DFT results

| Crystal | Space group | Theory | Remark | Volume [Å³/atom] | measured |
|---|---|---|---|---|---|
| Ag₃Co₃Al₂ | #6 | PET-OMat-S (machine-learned potential) | - | 14.3 | - |
| ordered La₃MnIn₀.₅Ga₀.₅S₇ | #143 | hybrid DFT (HSE06) | not the ground state | 23.5 | - |
| Pr2O2Te | I4/mmm | SevenNet-l3i5 (machine-learned potential) | - | 22.1 | volume = 21.16 Å³/atom (diffraction) |
| ordered Y₂Co₂In₀.₅Ga₀.₅ | #83 | DFT (PBEsol) | - | 18.4 | - |
| SnGe₃Pb₃C₃ | #160 | rVV10 | - | 21.1 | - |
| ZrNbV₄Ir₂ | #6 | DFT (PBEsol) | - | 14.8 | - |
| Mn₃CdGe₂ | #191 | r2SCAN+rVV10 | - | 17.2 | - |
| Mg₂CdY₃Cu₃ | #38 | OFR2 | - | 20.5 | - |
| Sr₄Pd₈Bi₃Sb | #42 | DFT (r2SCAN) | - | 24.4 | - |
| Ti₃Ir₃SiGe₂ | #189 | DFT (PBEsol) | - | 14.7 | - |
| CsScMnBr₆ | #149 | hybrid DFT (HSE06) | - | 38.4 | - |
| Ag₂CdSnS₂Se₂ | #1 | DFT (r2SCAN) | - | 26.3 | - |
| Y₂CuAs₂ | #194 | DFT (PBEsol) | - | 20.3 | - |
| NbMo₄CuAl₂ | #6 | PET-OMAD-S (machine-learned potential) | - | 15.0 | - |
| SrMnPdAs₂ | #119 | MACE-MPA-0 (machine-learned potential) | doubtful: it relaxed to a cell whose proportions differ from the given one's by over 8% | 21.2 | - |
| RbCdBiBr₅Cl | #1 | DFT (r2SCAN) | - | 37.7 | - |
| ordered Ta₀.₅Nb₀.₅Pd₆Zn | #139 | hybrid DFT (HSE06) | - | 14.9 | - |
| Cu₃Pd₅Sn₃ | #8 | DFT (PBEsol) | - | 15.3 | - |
| HfIrNi | P21/m | r2SCAN+rVV10 | - | 15.4 | - |
| Hg₂GePbP₄ | #82 | MACE-MPA-0 (machine-learned potential) | - | 25.5 | - |
| Na2NiO3 | C2/m | hybrid DFT (HSE06) | - | 10.0 | - |
| La₂PuB₆C₃ | #166 | DFT (PBEsol) | not the ground state | 12.2 | - |
| MoPt2 | Immm | EAM (force field) | - | 15.4 | volume = 14.77 Å³/atom (diffraction) |
| MoFePtNi | I-4m2 | EAM (force field) | - | 13.1 | - |